DFT results

According to r²SCAN+rVV10, tetragonal CsTl2I2Cl in I4/mmm, no. 139 has a mean atomic volume of 41.7 Å^3/atom. Experimentally, LaZn (Pm-3m) has a volume of 26.37 Å³/atom (diffraction). At the DFT-r2SCAN level, CsCl-type LaZn shows a mean atomic volume of 26.4 Å^3/atom. At the DFT-HSE06 level, tetragonal lithium barium tantalum oxide (LiBaTaO4) in I-4, no. 82 shows a mean atomic volume of 16.7 Å^3/atom. At the DFT-PBE level, tetragonal tantalum platinum silicide (Ta4PtSi) in P4/nbm, no. 125 shows a mean atomic volume of 17.1 Å^3/atom. At the DFT-r2SCAN level, Li2BaSn in P63mc shows a mean atomic volume of 30.8 Å^3/atom. At the DFT-r2SCAN level, orthorhombic cesium iridium hydride (Cs2IrH5) in Fmm2, no. 42 shows a mean atomic volume of 22.9 Å^3/atom. At the r²SCAN+U level, monoclinic LiFeO(AsO4) in P2/c, no. 13 shows a mean atomic volume of 11.8 Å^3/atom. At the DFT-r2SCAN level, LiPbF3 in Pm-3m shows a mean atomic volume of 11.6 Å^3/atom. At the DFT-HSE06 level, orthorhombic potassium gold oxide (KAuO) in Imma, no. 74 shows a mean atomic volume of 30.8 Å^3/atom. According to DFT-r2SCAN, orthorhombic copper platinum oxide (CuPtO2) in Pmmm, no. 47 has a mean atomic volume of 11.9 Å^3/atom. At the DFT-r2SCAN level, cubic Rh-In-Al compound Rh2InAl in Fm-3m, no. 225 shows a mean atomic volume of 14.9 Å^3/atom. According to DFT-PBE, monoclinic Ce-Ru-Al compound CeRu5Al4 in C2/m, no. 12 has a mean atomic volume of 14.8 Å^3/atom.